Simulation summary

Task: estimate the derived from a Pourbaix diagram (r2SCAN, with tabulated energies of ions and oxides) result for CoSe2 in Pbca.
Answer: largest driving force per Co atom to decompose in water at pH 0 from −0.2 to 0.2 V 0.71 eV

Task: estimate the derived from a Pourbaix diagram (r2SCAN, with tabulated energies of ions and oxides) result for CoP2 in Pa-3.
Answer: largest driving force per Co atom to decompose in water at pH 0 from −0.2 to 0.2 V 7.17 eV

Q: What does derived from a Pourbaix diagram (r2SCAN, with tabulated energies of ions and oxides) give for CoTe2 in Pa-3?
A: The largest driving force per Co atom to decompose in water at pH 0 from −0.2 to 0.2 V is 0.95 eV.